First-principles data

FeBeB (iron beryllium boride) (Pnma) was studied in DFT (r2SCAN), where its bulk modulus K equals 172 GPa.
Na3CoO3 (sodium cobalt oxide) (P-1) was studied in r²SCAN+U, where its bulk modulus K equals 57 GPa.
Within DFT (r2SCAN), Fe13Ge2 (P-1) is found to have a bulk modulus K of 163 GPa.
Within r²SCAN+rVV10, LaMnSbO (P4/nmm) is found to have a bulk modulus K of 68 GPa.
In27P26N (F-43m) was studied in r²SCAN+rVV10, where its bulk modulus K equals 72 GPa.
CsW2O6 (cesium tungsten oxide) (Fd-3m) was studied in DFT (PBEsol), where its bulk modulus K equals 131 GPa.
Within r²SCAN+rVV10, Pb3Te2Br2 (R-3m) is found to have a bulk modulus K of 25 GPa.
Within DFT (r2SCAN), CaCuAs2 (calcium copper arsenide) (Pnma) is found to have a bulk modulus K of 62 GPa.
When NbAs (I41md) is measured, the bulk modulus is 180 GPa (tetragonal, high-pressure XRD). Within DFT (r2SCAN), NbAs (niobium arsenide) (I41md) is found to have a bulk modulus K of 172 GPa.
intermetallic Mg2Pd3Au (Cmmm) was studied in r²SCAN+rVV10, where its bulk modulus K equals 134 GPa.
RbSm2CuSe4 (Cmcm) was studied in DFT (r2SCAN), where its bulk modulus K equals 47 GPa.
Within r²SCAN+rVV10, BiZr2O2 (bismuth zirconium oxide) (P-3m1) is found to have a bulk modulus K of 144 GPa.
RhAuBe2 (Fm-3m) was studied in DFT (r2SCAN), where its bulk modulus K equals 199 GPa.
Ru3Os (P63/mmc) was studied in DFT (r2SCAN), where its bulk modulus K equals 362 GPa.
NaNd(CO3)2 (Pmc21) was studied in DFT (r2SCAN), where its bulk modulus K equals 83 GPa.
intermetallic Ca3Ag8 (Im-3m) was studied in DFT (r2SCAN), where its bulk modulus K equals 56 GPa.
Within DFT (r2SCAN), ordered Ba0.5Ca0.5O (R-3m) is found to have a bulk modulus K of 90 GPa.
V4Ga2CN (P-3m1) was studied in DFT (r2SCAN), where its bulk modulus K equals 192 GPa.
NiIr2O6 (P321) was studied in DFT (r2SCAN), where its bulk modulus K equals 242 GPa.
Mg7CoMo16O32 (magnesium cobalt molybdenum oxide) (I-42m) was studied in r²SCAN+U, where its bulk modulus K equals 159 GPa.
Gd24Ga7BO48 (Cm) was studied in DFT (r2SCAN), where its bulk modulus K equals 142 GPa.
intermetallic Ca2CuAg (Amm2) was studied in r²SCAN+rVV10, where its bulk modulus K equals 41 GPa.
Within DFT (r2SCAN), intermetallic YFe5Al7 (Imm2) is found to have a bulk modulus K of 120 GPa.
Within r²SCAN+rVV10, Th5Ge3 (thorium germanide) (P63/mcm) is found to have a bulk modulus K of 86 GPa.
Nb2CP (P63/mmc) was studied in DFT (r2SCAN), where its bulk modulus K equals 233 GPa.
CdSc2O4 (cadmium scandium oxide) (Fd-3m) was studied in r²SCAN+rVV10, where its bulk modulus K equals 160 GPa.
L12 ZrAl3 (Pm-3m) was studied in DFT (r2SCAN), where its bulk modulus K equals 111 GPa.
PrMnCoGe2 (I-4m2) was studied in DFT (r2SCAN), where its bulk modulus K equals 95 GPa.
Within DFT (r2SCAN), ZrPd5Ge (zirconium palladium germanide) (P4/mmm) is found to have a bulk modulus K of 172 GPa.
intermetallic SrPt2 (Fd-3m) was studied in DFT (r2SCAN), where its bulk modulus K equals 131 GPa.
Within DFT (r2SCAN), intermetallic Fe15Pt40In (P1) is found to have a bulk modulus K of 228 GPa.
NiAs2O4 (P42/mbc) was studied in r²SCAN+U, where its bulk modulus K equals 72 GPa.